First-principles data

With r²SCAN, we obtain for antiperovskite Ni$_3$ZnC (+0.8% equibiaxial strain in (001)) (remark: without LO-TO splitting) a highest phonon wavenumber at q = 0 (without LO–TO splitting) of 625 cm^-1.
With r²SCAN, we obtain for CrGe$_4$ [Im$\bar{3}$m, No. 229] (remark: without LO-TO splitting) a highest phonon wavenumber at q = 0 (without LO–TO splitting) of 329 cm^-1.
Calculations on Ba$_2$InO$_3$Br [P4/nmm, No. 129] with GGA-PBEsol (remark: without LO-TO splitting) yield a highest phonon wavenumber at q = 0 (without LO–TO splitting) of 569 cm^-1.
With HSE, we obtain for rutile MoO2 [P42/mnm] (remark: without LO-TO splitting) a highest phonon wavenumber at q = 0 (without LO–TO splitting) of 592 cm^-1. In experiments on MoO2 (monoclinic, P21/c), the highest zone-centre phonon is 740 cm⁻¹ (film, Raman spectroscopy).
With rev-vdW-DF2, we obtain for Co$_2$N [Pnnm, No. 58] (+2.4% equibiaxial strain in (001)) (remark: without LO-TO splitting) a highest phonon wavenumber at q = 0 (without LO–TO splitting) of 592 cm^-1.
With r²SCAN, we obtain for Nb$_2$PdSi$_2$ [Immm, No. 71] (ε_[100] = +1.5%, uniaxial) (remark: without LO-TO splitting) a highest phonon wavenumber at q = 0 (without LO–TO splitting) of 482 cm^-1.
With GGA-PBEsol, we obtain for BaSr$_3$O$_4$ [Pm$\bar{3}$m, No. 221] (-2% equibiaxial strain in (001)) (remark: without LO-TO splitting) a highest phonon wavenumber at q = 0 (without LO–TO splitting) of 317 cm^-1.
With GGA-PBEsol, we obtain for Ba$_2$GeO$_4$ [Ama2, No. 40] (remark: without LO-TO splitting) a highest phonon wavenumber at q = 0 (without LO–TO splitting) of 718 cm^-1.
Calculations on Ga3AlP2Sb2 [Cmm2] with GGA-PBEsol (remark: without LO-TO splitting) yield a highest phonon wavenumber at q = 0 (without LO–TO splitting) of 388 cm^-1.
With MACE-MPA-0 (machine-learned potential), we obtain for Mo$_2$IrSi$_3$ [P4/mmm, No. 123] (remark: without LO-TO splitting) a highest phonon wavenumber at q = 0 (without LO–TO splitting) of 300 cm^-1.
Calculations on Mg$_5$TiSn$_2$ [C222, No. 21] (using the Mg$_5$TiAl$_2$ cell parameters) with r²SCAN (remark: without LO-TO splitting) yield a highest phonon wavenumber at q = 0 (without LO–TO splitting) of 301 cm^-1.
Calculations on Ga$_3$AlPN$_3$ [Pm, No. 6] (ε_[100] = +0.8%, uniaxial) with SevenNet-0 (machine-learned potential) (remark: without LO-TO splitting) yield a highest phonon wavenumber at q = 0 (without LO–TO splitting) of 512 cm^-1.